Simulation summary

Mg-Fe-Ir-Ga compound MgFeIr4Ga2 in P4/mmm, (1 0 1)-oriented surface, terminated by a half-occupied layer of MgFe over 2 Ir; r2SCAN; out-of-plane displacement of outer magnesium atoms (positive away from the slab centre): 0.03 angstrom; out-of-plane displacement of outer iron atoms (positive away from the slab centre): -0.21 angstrom
alpha-SnSe in Pnma, (100) surface, ending in Sn over Se, from the bulk band edges; HSE06; ionization potential: 4.69 eV [experimental value: ionisation energy 4.92 eV (orthorhombic (GeS-type, Pnma), (100) face, XPS secondary cut-off)]
rubidium gallium chromium oxide (RbGaCr2O8) in C2/m, (1 1 -2)-oriented surface, terminated by O over O and 2 O, from the bulk band edges; r2SCAN; electron affinity (EA): 5.41 eV
Al0.25Pd0.75F3 in R-3c, random substitutional alloy; r2SCAN; formation energy per atom: -2.04 eV atom⁻¹